DFT results

DFT (r2SCAN) gives BiAs3Se6 (P21/m) (+1.5% biaxial strain in the (001) plane, other dimensions held) a calculated energy band gap of 0.62 eV.
Experiment gives SnO2 (Pbcn) a band gap of 3.74 eV (film, optical transmission). hybrid DFT (HSE06) predicts that α-PbO2-type SnO2 (Pbcn) has a calculated energy band gap of 3.08 eV.
hybrid DFT (HSE06) predicts that CoC4N2H4Cl2 (Cmmm) has a calculated energy band gap of 2.04 eV.
RS-DDH predicts that RaCaScNbO6 (F-43m) has a calculated energy band gap of 4.61 eV.
r²SCAN-L predicts that VFe2Pt2 (C2/m) (remark: doubtful) has a calculated energy band gap of 0.00 eV.
PBEsol+DMFT predicts that NbMn8Co3 (P3m1) has a calculated energy band gap of 0.00 eV.
When KTaO3 (Pm-3m) is measured, the band gap is 3.6 eV (perovskite). hybrid DFT (HSE06) gives KTaO3 (Pm-3m) (started as Pm-3m) a calculated energy band gap of 3.46 eV.
HSE06+D3 predicts that CSe2 (R-3m) has a calculated energy band gap of 3.29 eV.
In experiments on unstrained MgTi2O5 (pseudobrookite, Cmcm), the band gap is 3.4 eV. MS2 gives karrooite (MgTi2O5) (Cmcm) (+1.6% biaxial strain in the (010) plane) a calculated energy band gap of 3.18 eV.
DFT (PBEsol) predicts that ordered Hf0.5Zr0.5O2 (I41/a) has a calculated energy band gap of 4.23 eV.
r²SCAN0 predicts that MgHg2S3 (Cm) (Cm order) has a calculated energy band gap of 2.18 eV.
B1WC gives C10H14FeN4O12 (P-1) (at 4 GPa) a calculated energy band gap of 1.54 eV.
DFT (r2SCAN) gives LuAsO3 (R3m) a calculated energy band gap of 4.62 eV.
DFT (PBEsol) predicts that FeRuPd2 (P3m1) has a calculated energy band gap of 0.00 eV.
DFT (LDA) gives ZrPtGe (Pnma) (+1% biaxial strain in the (001) plane) a calculated energy band gap of 0.00 eV.
DFT (r2SCAN) gives ordered Ca2IrNiAl0.5Ga0.5 (C2) a calculated energy band gap of 0.00 eV.